SbAsF8 (P21/m) / r2SCAN+rVV10 / mean atomic volume: 14.8 Å3/atom [experiment: volume 15.48 Å³/atom (diffraction)]
Pd6CuGa (P4/mmm) / DFT-r2SCAN / mean atomic volume: 14.4 Å3/atom